S2Zr, 2D sheet, isotropic in-plane strain of -1.5% / HSE06@PBE / ionization potential (IP) 7.47 eV
In3AlN3As (Pm) / vdW-DF2 / D(E) averaged from about 0.2 eV below to about 0.2 eV above EF 0.166 states/eV per atom
YPtCu4 (F-43m) / PET-OMat-S (machine-learned potential) / shear modulus (VRH average) 40.39 GPa / E_Hill 109.5 GPa / C11 176.5 GPa / C12 100.8 GPa / C44 42.18 GPa
AgCu3F12Mn2 (Cmmm, orthorhombic) / PBE+U / largest local spin magnetic moment μ_spin 4.510 μB
ordered GeS1.75Se0.25 (R3m, rhombohedral) / DFT (PBE) / atomic volume 20.6 A^3/atom
KPt2S3 (R-3m) / r2SCAN meta-GGA / ΔHf -0.82 eV atom⁻¹
F3La (Pnma, orthorhombic), uniaxial [100] strain of +1% / PET-OMat-S (machine-learned potential) (remark: without LO-TO splitting) / highest Γ-point phonon frequency 432 1/cm
Al5CuIr (Cm, monoclinic) / BLYP (remark: doubtful: it includes the strain energy of another functional's geometry) / ΔHf -0.35 eV atom⁻¹
HfZr3O8 (Amm2) / DFT (PBE) (remark: doubtful) / hole effective mass (harmonic mean over directions) 1.556 m₀
Hf2S2Se4Zr, 2D sheet, +2.25% in-plane uniaxial strain perpendicular to the shortest lattice vector, other dimensions fixed / r2SCAN+rVV10 (remark: doubtful) / ionization potential (IP) 6.16 eV
ZrTiSiGe (Pmm2) / PET-OMat-S (machine-learned potential) / softest optical mode frequency at q = 0 (negative if unstable) -54.28 1/cm
BaCeNaO6Sb (F-43m, cubic), uniaxial [111] strain of -0.5% / DFT (PBEsol) (remark: doubtful: the cells may differ in a second way, such as a distortion that only some of them made, so their differences needn't come from the stated change) / mean NN distance 2.190 Å / shortest Ce–neighbor distance in the first coordination shell 2.196 Å / maximum first-shell bond length around cerium 2.205 Å
Al2InN4Sc (P2/m, monoclinic) / DFT (PBEsol) (remark: doubtful) / hole effective mass (harmonic mean over directions) 0.550 m₀
SnSi5Ge6 (Pm), -0.8% uniaxial strain along [100] / PET-OMAD-S (machine-learned potential) / atomic volume 22.2 A^3/atom
sphalerite SeZn / r2SCAN meta-GGA / atomic volume 22.5 A^3/atom [measured: volume = 22.76 Å³/atom (diffraction)]
Al2LuO6Y (P-3m1, trigonal) / HSE06@PBE / calculated band-gap energy 5.57 eV
TiNbSi4 (Amm2) / PET-MAD-S 1.6 (machine-learned potential) / K0 139 GPa
BiGeS4Sb (I-4m2, tetragonal) / MACE-MPA-0 (machine-learned potential) / ΔHf -0.18 eV atom⁻¹
CHf5N4 (R-3m, rhombohedral), (0001) in-plane biaxial strain of +2% / DFT (PBEsol) / atomic volume 11.8 A^3/atom
HfTi3Si4 (Pmmm), +1.5% biaxial strain in the (001) plane / DFT (PBEsol) / atomic volume 15.1 A^3/atom
trigonal Te, uniaxial [11-20] strain of +0.75% / DFT-LDA / E(ε) − E(0) 0.187 meV atom⁻¹ / σ_uniaxial (tensile > 0) 0.242 GPa
Pb3Se2Sn2Te3 (I4mm, tetragonal), uniaxial [110] strain of -3% / DFT (PBE) / atomic volume 32.0 A^3/atom
RbS2Y (R-3m, rhombohedral), (11-20) in-plane biaxial strain of -1% / DFT (PBE) / atomic volume 27.3 A^3/atom [measured: unstrained RbS2Y (R-3m): volume = 26.95 Å³/atom (302 K, diffraction)]
hexagonal-diamond Ge (P63/mmc, hexagonal) / GFN1-xTB (tight binding) / shear modulus (VRH average) 30.96 GPa / E_Hill 80.94 GPa / C11 114.5 GPa / C12 55.38 GPa / C13 40.53 GPa / C33 127.0 GPa [measured: Ge (Fd-3m): shear modulus = 52 GPa (300 K, sqrt(C44(C11-C12)/2) from single-crystal constants), Young's modulus = 138 GPa]